[HSE06] Rb5CuCl6 (C2/m, No. 12): calculated direct band gap = 4.21 eV, bandgap calculated with spin–orbit coupling (SOC) = 4.15 eV
[HSE06] Fr3NpF6 (C2/m, No. 12): calculated direct band gap = 1.77 eV
[r2SCAN+rVV10] C16H11ClOSe (P-1): calculated direct band gap = 3.08 eV
[r2SCAN] BaCuTeF (P4/nmm, No. 129): calculated direct band gap = 1.23 eV, bandgap calculated with spin–orbit coupling (SOC) = 1.07 eV [lab value: band gap 2.3 eV (298 K, bulk sample), band gap 2.3 eV]
[r2SCAN+rVV10] Pb2AuUS5 (Cmc2_1, No. 36): calculated direct band gap = 0.51 eV, bandgap calculated with spin–orbit coupling (SOC) = 0.32 eV
[r2SCAN+rVV10] KLaVS4 (P-1, No. 2): calculated direct band gap = 0.33 eV
[r2SCAN+rVV10] NaCdInCl6 (P-31c, No. 163): calculated direct band gap = 4.14 eV
[HSE06] MnIn3O6 (R-3, No. 148): calculated direct band gap = 1.49 eV
[HSE06] AgF (P2_1/m, No. 11): calculated direct band gap = 2.31 eV, bandgap calculated with spin–orbit coupling (SOC) = 1.19 eV, calculated smallest same-k valence-to-conduction gap with SOC = 2.22 eV [lab value: AgF (Fm-3m): smallest direct gap 4.63 eV (single crystal, direct transition at zone centre); AgF (rocksalt, Fm-3m): band gap 2.8 eV (indirect)]
[HSE06] RbNbSBr4 (C2, No. 5): calculated direct band gap = 2.73 eV, bandgap calculated with spin–orbit coupling (SOC) = 2.53 eV
[HSE06] ordered Na0.75Li0.25I (Cmmm, No. 65): calculated direct band gap = 4.85 eV, bandgap calculated with spin–orbit coupling (SOC) = 4.49 eV, calculated smallest same-k valence-to-conduction gap with SOC = 4.49 eV
[HSE06] Li2NpPuN4 (I-4m2, No. 119): calculated direct band gap = 1.34 eV